Simulation summary

We ran DD-RSH-CAM on LuWN3 (R3c) and found that its calculated E_gap is 2.35 eV.
When Cd4Sb2Te (I4/mmm) is calculated with BEEF-vdW, the calculated E_gap is 0.00 eV.
When NbTiPbBaO6 (I4/mmm) (at 1.5 GPa) is calculated with DFT-r2SCAN, the calculated E_gap is 0.00 eV.
When TaTiHf2O8 (C2/m) is calculated with MGGAC, the calculated E_gap is 0.80 eV.
We ran DFT-PBEsol on MgSnPbSe3 (Imm2) and found that its calculated E_gap is 0.25 eV.
When Na2CsAs (Fm-3m) is calculated with DFT-HSE06, the calculated E_gap is 1.19 eV.
When HgCuCs4As2 (C2/m) is calculated with DFT-HSE06, the calculated E_gap is 0.00 eV.
We ran CAM-B3LYP on Sr2ZrO2Se2 (I4/mmm) and found that its calculated E_gap is 5.61 eV.
We ran HSE06@PBE on IrF3 (R-3c) and found that its calculated E_gap is 2.99 eV.
When Ag4Mg2Ca (I4/mmm) is calculated with DFT-HSE06, the calculated E_gap is 0.00 eV.
When anti-K2NiF4-type Bi2Ca4O (+1% uniaxial strain along [100]) is calculated with DFT-HSE06, the calculated E_gap is 1.46 eV.
When Cr3V2 (I4/mmm) (-3% biaxial strain in the (001) plane, other dimensions held) is calculated with LAK, the calculated E_gap is 0.00 eV.
We ran DFT-PBEsol on Ba2KO6Cl (R-3m) and found that its calculated E_gap is 1.69 eV.
When CuAuK2Se2 (C2/m) (+1.5% biaxial strain in the (010) plane) is calculated with Hartree-Fock, the calculated E_gap is 8.21 eV.
We ran HSE06+D3(BJ) on In2BaO4 (I4/mmm) and found that its calculated E_gap is 2.41 eV. In the lab, In2BaO4 (monoclinic, P21/c) shows a band gap of 2.8 eV (powder, diffuse reflectance).
We ran DFT-HSE06 on AlCuSc2O5 (P3m1) and found that its calculated E_gap is 1.46 eV.